HfO$_2$ (space group Pca2$_1$), +1.6% biaxial strain in the (010) plane; HSE06@PBE; computed bandgap energy: 6.3 eV; vs lab value: unstrained HfO2 (phase not stated): band gap = 5.6 eV
cryolite-type Na$_3$InF$_6$; HSE; computed bandgap energy: 7.5 eV
hexagonal GaP; GGA-PBEsol; computed bandgap energy: 1.3 eV; vs lab value: GaP (P63mc): band gap = 2.19 eV (nanostructure, film, 10 K, photoluminescence excitation)
Ta$_2$Mo$_2$S$_5$Se$_3$ (space group Pm), +1.5% shear strain between [100] and [010]; LDA; computed bandgap energy: 0.0 eV
HfWC2 (space group P4/mmm); PW91; computed bandgap energy: 0.0 eV
In$_5$GaSe$_6$, free-standing 2D crystal, +4.8% biaxial strain in its plane; GGA-PBE; computed bandgap energy: 0.7 eV
HfSn$_3$O$_8$ (space group P2/m); LDA; computed bandgap energy: 1.5 eV
PbSi$_3$C$_2$Ge$_2$ (space group Pm), +1% uniaxial strain along [001]; GGA-PBEsol; computed bandgap energy: 0.0 eV